Computed values

| Formula | Symmetry | Case | Functional | Remark | Result | experiment |
|---|---|---|---|---|---|---|
| 3C-SiC | F-43m | Pt on C's site, charge +1, 1 unpaired electron, no free-carrier scattering, 1e20 defects/cm³, 300 K, relaxation-time approximation | HSE06 (partly with r2SCAN force constants) + T-matrix and Boltzmann transport | the same calculation in r2SCAN missed its lab check on dopants that give free carriers; the defect's scattering is probably a little low; leaves out scattering by the defect's spin or reorientation; from a small supercell, whose images affect the defect strongly | phonon frequency (below which 50% of the heat is carried) 6.0 THz; phonon mean free path (below which 50% of the heat is carried) 110 nm | - |
| Co | No. 194 | suspended 0.43 nm diameter [10-10]-oriented nanowire, 6 atoms per repeat | RPBE on rescaled PBEsol geometries | not checked against measurements | excess energy over the bulk crystal (0 K) 1.457 eV/atom; excess energy per nominal surface area (0 K) 2.32 J/m² | - |
| monoclinic HfO2 | No. 14 | interstitial oxygen, charge +1, spin 1/2, about C1 symmetry, nucleus: O with 1 O at 1.38 Å and 3 Hf at 2.17 to 2.77 Å, part of the defect and with the most spin | r2SCAN on HSE06 geometries | in a test radical the isotropic part was over 25% off the all-electron value | isotropic ¹⁷O hyperfine coupling a -66.6 MHz; axial ¹⁷O hyperfine coupling b (A∥ = a + 2b) -93.0 MHz | - |
| oxygen-vacancy–nitrogen complex near the amorphous SiO2/amorphous InGaZnO4 interface (model no. 2) | - | 1.3 Å into the amorphous InGaZnO4 from interface 2 | HISS | one site in one model; includes a wider rearrangement of the stack; not checked against measurements | binding energy (positive if bound) relative to a free N atom (Fermi level at the CBM of amorphous InGaZnO4) 4.79 eV | - |
| Mo_1 on clean RuAl(110) | - | - | RPBE | the same calculation in r2SCAN+rVV10 missed its lab check on barriers | hopping diffusion barrier in the easiest direction 1.288 eV | - |
| CH3C(C)CHC(C)C/Ru(0001) adsorption system | - | - | optB88-vdW//rev-vdW-DF2 | the same calculation in rev-vdW-DF2 missed its lab check | formation energy (against CH4(g) and H2(g)) 7.03 eV | - |
| amorphous Al2O3 with 7.2 OH/nm² | - | reaction O-H* + AlMe2(OiPr) → O-AlMe2* + iPrOH (AlMe2(OiPr) = isopropoxodimethylaluminium) at a full inhibitor layer of aniline (bound by aniline + OH* → C6H6N* + H2O; 4.5 per nm²), less one molecule per cell,, 1.11 nm² cell, gas at 10 Pa | transition-state theory on optB88-vdW//r2SCAN+rVV10 | not checked against measurements; an unconfirmed saddle; one patch of a glass that a learned potential made; the slab has a lower form; with estimated vibrations | log10 of the rate constant of the reaction from the adsorbed state in s⁻¹ (250 °C) 4.6 | - |
| Pt2Si(211) surface | No. 139 | outer planes as cut: Pt/Pt/Si/Pt at depths of 0.0/0.8/1.3/1.7 Å, axes: 4.0 × 4.0 × 6.0 Å | optB88-vdW//rev-vdW-DF2 | not checked against measurements | work function 5.5 eV | Pt2Si (I4/mmm): work function = 5.17 eV (photoemission in ultrahigh vacuum) |
| GaN(0001), with OH on three in four of the top Ga atoms and H2O on the rest | - | Si atom (in C3H9Si; bonded to 3 C, and to O of the surface) of the adsorbed product of the step O-H* + SiMe3(NMe2) → O-SiMe3* + HNMe2, coverage 0.95 per nm² | r2SCAN ΔSCF on r2SCAN+rVV10 geometries | not checked against measurements; the slab has an unscreened polarization field; the surface is metastable, as it has a lower form; the product may have lower forms | core-level Si 2p3/2 binding-energy shift (relative to Si bonded to N and 3 C in gaseous SiMe3(NMe2)) -0.57 eV; initial-state part of the Si 2p3/2 shift (relative to Si bonded to N and 3 C in gaseous SiMe3(NMe2)) 0.40 eV; final-state (screening) part of the Si 2p3/2 shift (relative to Si bonded to N and 3 C in gaseous SiMe3(NMe2)) -0.97 eV | - |
| protolytic elimination of HCl from SnCl4 + N2H4 to form Sn(NH2NH)Cl3 in the gas phase | - | - | ωB97X-D3(BJ) | - | activation entropy at 298 K and 1 bar (from separated reactants, singlet path) -147.8 J/(mol K); zero-point contribution to the activation enthalpy (from separated reactants, singlet path) -8.9 kJ/mol | - |
| Al0.67Sc0.33N (wurtzite), Zn content 2.08% and Si content 2.08% of cation sites | - | stress-free, one quasi-random Al30Sc16SiZnN48 cell | DFT-LDA | the same calculation in r2SCAN+rVV10 missed its lab check | electromechanical coupling kt² 25.9 % | - |
| OOH(a) → O2(a) + H(a) on the W(110) facet | - | - | r2SCAN+rVV10//rev-vdW-DF2 | the same calculation in rev-vdW-DF2 missed its lab check; only an estimate, as no saddle converged; the top lies below the separated reactants or products | activation barrier from the adsorbed reactant -0.02 eV | - |
| an extra B atom in amorphous Ta50Si20N30 | - | relaxed from the largest voids, mean over sites | r2SCAN meta-GGA | this method missed its lab check; a learned potential made the glass; the glass settled further at some sites; some hops don't start from their lowest state; single hops understate the barrier to diffusion | barrier of the easiest single hop 0.95 eV; solution energy at the easiest hop's saddle (against bulk B) 1.34 eV | - |
| hydrogen-passivated Si(110) surface with one H per outermost Si atom | - | surface Si atom (bonded to H and 3 Si; 2.0 Å below the adsorbate-free surface's top heavy atom) beside reacted F2 (split into 2 × F (on Si)), coverage 0.80 per nm² | r2SCAN on r2SCAN+rVV10 geometries | other products may be lower | Bader charge of Si (ground state) 0.54 e; Bader charge of Si (with the core hole, counting its charge) -0.76 e | - |
| gaseous YI3 | - | name: yttrium triiodide | ωB97M-V//ωB97X-D3(BJ) | not checked against measurements | vertical ionization energy 9.64 eV; adiabatic ionization energy 9.05 eV; adiabatic electron affinity 1.86 eV | - |
| gaseous AsI3 | - | name: arsenic triiodide | PBE0-D3(BJ)//ωB97X-D3(BJ) | not checked against measurements; probably a little low, as the bonds to iodine come out too short | vertical electron affinity 1.33 eV; anion vertical detachment energy 3.27 eV | - |